DFT results

1. AlVSe2Te2, sheet: HSEsol net magnetic moment μ 0.18 μB/atom
2. alpha-WSnO₄, (100) in-plane biaxial strain of +2%: PET-OMAD-S (machine-learned potential) ΔE vs. the undeformed cell 5.420 meV atom⁻¹, mean in-plane stress (negative in compression) 3.094 GPa
3. InAgO (P4/mmm): PBEsol density of states N(E) averaged over approximately EF ± 0.2 eV 0.225 states/eV per atom, average band velocity magnitude at EF 5.657 10⁵ m/s
4. SiSnO₄ (P4̄m2, No. 115): PBEsol (remark: without LO-TO splitting) highest phonon wavenumber at q = 0 (without LO–TO splitting) 782 cm-1
5. Hf₂GeSiO₈ (Imm2, No. 44): HSE06@PBE calculated band-gap energy 4.30 eV
6. Cu₂WS₄ (copper tungsten sulfide), atomically thin sheet, biaxially strained in plane by +4%: r2SCAN E_vac − E_VBM 5.92 eV
7. Ba₆In₂NF (Fm3̄m, No. 225), -3.6% strain applied along the [001] axis: PET-MAD-S 1.6 (machine-learned potential) ΔE vs. the undeformed cell 7.043 meV atom⁻¹, uniaxial tensile stress (negative in compression) -1.868 GPa
8. NbZrN₂ (P6̄m2, No. 187): PBE (remark: doubtful) average band velocity magnitude at EF 4.155 10⁵ m/s
9. Ta5CrC6 (C2/m): optB88-vdW density of states N(E) averaged over approximately EF ± 0.4 eV 0.393 states/eV per atom, spin polarisation near the Fermi level 16.51 %, maximum local spin moment 2.123 μB
10. CaHfNi₂C₂ (P4̄m2, No. 115): PET-OMat-S (machine-learned potential) cell volume per atom 14.5 Å³/atom
11. SbNbSe₄ (Cmmm, No. 65), in the SbNbS₄ lattice: LDA density of states N(E) averaged over approximately EF ± 0.2 eV 0.483 states/eV per atom
12. Al2AsSb (P3m1): LDA (VWN) calculated band-gap energy 0.21 eV
13. Zn₂STe (P3m1, No. 156), -2.25% (112̄0) biaxial strain, out-of-plane dimension fixed: LDA ΔE vs. the undeformed cell 11.94 meV atom⁻¹, mean in-plane stress (negative in compression) -3.878 GPa
14. SiO2 (Fd-3m), +2.4% uniaxial strain along [001]: PBE D_calc 1.911 g/cm³, mean nearest-neighbor separation 1.619 Å, min. O–1NN distance 1.619 Å, largest O–ligand distance in the first coordination shell 1.619 Å, average Poisson strain -0.975 %; vs experimental value: unstrained SiO2 (β-cristobalite (high), Fd-3m): density 2.2 g/cm³ (high-temperature phase)
15. RuWO₅ (I4mm, No. 107), under +1.5% shear between [100] and [001]: PBEsol calculated band-gap energy 0.00 eV
16. rhombohedral potassium niobate: PBE electron band mass 0.92 m₀
17. Sc₂InGaO₆ (P6̄m2, No. 187), external pressure of 1.5 GPa: SevenNet-l3i5 (machine-learned potential) cell volume per atom 12.3 Å³/atom
18. 1T-Li₂MnO₂, uniaxially strained by +1.5% along [0001], zero transverse strain: rigid-ion Morse (force field) (remark: without LO-TO splitting) highest phonon wavenumber at q = 0 (without LO–TO splitting) 621 cm-1
19. MgCd₂Zn₃O₆ (Cm, No. 8), (100) in-plane biaxial strain of +3.6%: mBJ electron band mass 0.34 m₀
20. YGaAl2N4 (P3m1), on the lattice of ScGaAl2N4: r2SCAN harmonic mean of the directional hole effective masses 0.802 m₀
21. monoclinic InGaO₃ (C2/m, No. 12), -1% strain applied along the [010] axis: PBE+D4 cell volume per atom 12.6 Å³/atom; vs experimental value: unstrained InGaO3 (P63/mmc): volume 11.42 Å³/atom (diffraction)
22. Sr2CP2Cl2 (C2/m), -3% biaxial strain in the (001) plane: PET-OMat-S+D3(BJ) (machine-learned potential) (remark: without LO-TO splitting) highest phonon wavenumber at q = 0 (without LO–TO splitting) 1315 cm-1
23. Pb₂SnTiO₆ (P4mm, No. 99), uniaxially strained by -3% along [100], zero transverse strain: PET-OMAD-S (machine-learned potential) ΔE vs. the undeformed cell 9.771 meV atom⁻¹, uniaxial tensile stress (negative in compression) -8.234 GPa
24. elpasolite cesium sodium yttrium chloride: r2SCAN electron band mass 1.45 m₀